Calculated properties

With GGA-PBEsol, we obtain for monoclinic Ni$_{2}$Co$_{3}$Si$_{10}$ (C2/m, no. 12) (biaxial ε$_{∥}$ = -1.5%, (001) plane) a length of lattice vector a of 11.72 angstrom, a lattice parameter b of 5.243 angstrom, a cell length c of 8.484 angstrom, a ρ of 5.131 g/cm³, a mean nearest-neighbor separation of 2.283 angstrom and a minimum first-shell coordination distance d$_{min}$ of Co of 2.274 angstrom. With PBE+D3(BJ), we obtain for VPtSe4 (C2/m) a length of lattice vector a of 12.38 angstrom, a lattice parameter b of 3.555 angstrom, a cell length c of 6.299 angstrom, a ρ of 7.791 g/cm³, a mean nearest-neighbor separation of 2.509 angstrom and an angle β between the conventional lattice vectors a and c of 120.2 deg. With GGA-PBEsol, we obtain for hexagonal AgCo (P$\bar{6}$m2, no. 187) (uniaxial [1$\bar{1}$00] strain of -1.2%) a length of lattice vector a of 2.649 angstrom, a cell length c of 4.479 angstrom, a ρ of 10.08 g/cm³, a mean nearest-neighbor separation of 2.649 angstrom, a minimum first-shell coordination distance d$_{min}$ of Ag of 2.649 angstrom and a maximum distance from Ag to its first-shell neighbors of 2.723 angstrom. With r²SCAN, we obtain for cubic trizinc diantimonide (Zn$_{3}$Sb$_{2}$) (Pn$\bar{3}$m, no. 224) a length of lattice vector a of 6.280 angstrom, a ρ of 5.895 g/cm³, a mean nearest-neighbor separation of 2.719 angstrom, a minimum first-shell coordination distance d$_{min}$ of Sb of 2.719 angstrom and a maximum distance from Sb to its first-shell neighbors of 2.719 angstrom. As measured, Zn3Sb2 (phase not stated) has a density of 6.327 g/cm³. With r²SCAN, we obtain for trigonal Al$_{10}$WNb (P312, no. 149) a length of lattice vector a of 4.906 angstrom, a cell length c of 8.919 angstrom, a ρ of 4.881 g/cm³, a mean nearest-neighbor separation of 2.753 angstrom, a minimum first-shell coordination distance d$_{min}$ of W of 2.740 angstrom and a maximum distance from W to its first-shell neighbors of 2.833 angstrom. With r²SCAN, we obtain for tetragonal HgRb$_{2}$F$_{4}$ (I4/mmm, no. 139) (P = 1 GPa) a length of lattice vector a of 4.547 angstrom, a cell length c of 13.69 angstrom, a ρ of 5.251 g/cm³, a mean nearest-neighbor separation of 2.376 angstrom, a minimum first-shell coordination distance d$_{min}$ of Hg of 2.257 angstrom and a maximum distance from Hg to its first-shell neighbors of 2.273 angstrom. Experiment gives HgRb2F4 (I4/mmm) at ambient pressure a = 4.556 Å (single crystal, single-crystal diffraction). Calculations on monoclinic GST225 (Ge$_{2}$Sb$_{2}$Te$_{5}$) (Cm, no. 8) (uniaxial [001] strain of +1.2%) with GGA-PBEsol yield a length of lattice vector a of 13.46 angstrom, a lattice parameter b of 6.009 angstrom, a cell length c of 9.550 angstrom, a ρ of 6.280 g/cm³, a mean nearest-neighbor separation of 2.850 angstrom and a minimum first-shell coordination distance d$_{min}$ of Te of 2.740 angstrom. In experiments on unstrained Ge2Sb2Te5 (trigonal, P-3m1), the density is 6.35 g/cm³ (single crystal, X-ray density). Calculations on WMo3O8 (P-6m2) (+2% uniaxial strain along [1-100]) with rev-vdW-DF2 yield a length of lattice vector a of 2.859 angstrom, a cell length c of 19.91 angstrom, a ρ of 7.163 g/cm³, a mean nearest-neighbor separation of 2.038 angstrom, a minimum first-shell coordination distance d$_{min}$ of W of 2.049 angstrom and a maximum distance from W to its first-shell neighbors of 2.069 angstrom. With GGA-PBEsol, we obtain for InGaNAs (Pm) (+0.5% uniaxial strain along [010]) a length of lattice vector a of 6.074 angstrom, a lattice parameter b of 3.679 angstrom, a cell length c of 6.658 angstrom, a ρ of 6.105 g/cm³, a mean nearest-neighbor separation of 2.145 angstrom and a minimum first-shell coordination distance d$_{min}$ of Ga of 1.980 angstrom. Calculations on tetragonal NiPtGe (I$\bar{4}$m2, no. 119) (biaxial ε$_{∥}$ = -1.5%, (001) plane) with GGA-PBE yield a length of lattice vector a of 3.811 angstrom, a cell length c of 6.353 angstrom, a ρ of 11.75 g/cm³, a mean nearest-neighbor separation of 2.480 angstrom, a minimum first-shell coordination distance d$_{min}$ of Ge of 2.480 angstrom and a maximum distance from Ge to its first-shell neighbors of 2.480 angstrom. Calculations on cubic Rh$_{3}$Ti (Pm$\bar{3}$m, no. 221) with GGA-PBEsol yield a length of lattice vector a of 3.799 angstrom, a ρ of 10.80 g/cm³ and a mean nearest-neighbor separation of 2.686 angstrom. As measured, it has a = 3.823 Å (AuCu3 type, alloys with 73 to 80 at.% Rh) and a density of 10.51 g/cm³. Calculations on AuBr (P42/ncm) (-0.8% biaxial strain in the (001) plane) with PBE+D3(BJ) yield a length of lattice vector a of 4.172 angstrom, a cell length c of 12.47 angstrom, a ρ of 8.472 g/cm³, a mean nearest-neighbor separation of 2.489 angstrom, a minimum first-shell coordination distance d$_{min}$ of Au of 2.489 angstrom and a maximum distance from Au to its first-shell neighbors of 2.489 angstrom. In experiments on unstrained AuBr (P42/ncm), a = 4.296, c = 12.146 Å (diffraction). In experiments on unstrained AuBr (phase not stated), the density is 7.9 g/cm³.